Computed values

According to r2SCAN, HfSn2GeO8 (Cmm2) (remark: without LO-TO splitting) has a top optical phonon of 801 cm⁻¹.
According to GFN1-xTB (tight binding), RhCu7 (#123) has a lowest optical phonon at the zone centre (negative if imaginary) of 73.85 cm⁻¹.
When TaN (P63/mmc) is measured, the volume is 9.89 Å³/atom (diffraction). According to r2SCAN+SOC, tantalum nitride (TaN) (#194) has a volume of 10.7 Å³ per atom.
At the PBEsol level, Ag6CuNiIn4 (#8) shows a bulk modulus of 102 GPa.